| crystal | symmetry | case | theory | average volume per atom [A^3/atom] | experimental value |
|---|---|---|---|---|---|
| orthorhombic CoIrSc | Pnma | - | PBE | 16.0 | - |
| rhombohedral RbO3Cl | R3m | +1.6% uniaxial strain along [1-100] | PBE | 19.5 | unstrained RbO3Cl (R3m): volume 17.51 Å³/atom (diffraction) |
| MnP-type platinum silicide | - | - | PET-MAD-S 1.6 (machine-learned potential) | 15.2 | volume 14.79 Å³/atom (diffraction) |
| B-V2O5 | C2/c | - | r2SCAN | 10.2 | V2O5 (Pmmn): volume 12.65 Å³/atom (diffraction) |
| orthorhombic calcium thiogallate | Cccm | +0.75% uniaxial strain along [100] | PET-OMAD-S (machine-learned potential) | 21.4 | unstrained CaGa2S4 (P21/c): volume 22.55 Å³/atom (270 K, diffraction) |
| hexagonal ZrSiC2 | P63mc | - | PET-OMat-S (machine-learned potential) | 13.6 | - |
| Sc5AlN6 | P2/m | - | PBEsol | 10.7 | - |
| orthorhombic Zr2BiLiSe6 | Pmm2 | at 1.5 GPa | LDA | 26.9 | - |
| tetragonal Sn2Os2Ho | I4/mmm | - | MACE-MPA-0 (machine-learned potential) | 21.6 | - |
| coesite (SiO2) | C2/c | +1.5% biaxial strain in the (001) plane | non-SCC DFTB (tight binding) | 11.2 | unstrained SiO2 (C2/c): volume 11.45 Å³/atom (diffraction) |
| cubic perovskite FeBaO3 | - | -0.5% biaxial strain in the (001) plane | PBEsol | 11.7 | unstrained FeBaO3 (R3m): volume 13.08 Å³/atom (293 K, diffraction) |
| trigonal zinc sulfide | P3m1 | +2.4% biaxial strain in the (0001) plane | Stillinger-Weber (force field) | 20.2 | unstrained ZnS (4-layer polytype, P63mc): volume 19.81 Å³/atom (diffraction) |
| cubic indium monosulfide | Fm-3m | - | PBEsol | 21.8 | InS (Pnnm): volume 23.29 Å³/atom (diffraction) |
| monoclinic Ge5Si3 | Cm | - | PBE | 22.5 | - |
| trigonal AlBP2 | P-3m1 | at 8 GPa | PBE+D3(BJ) | 13.2 | - |
| rhombohedral TiCs4GeCl12 | R-3m | at 8 GPa | PBE | 23.7 | - |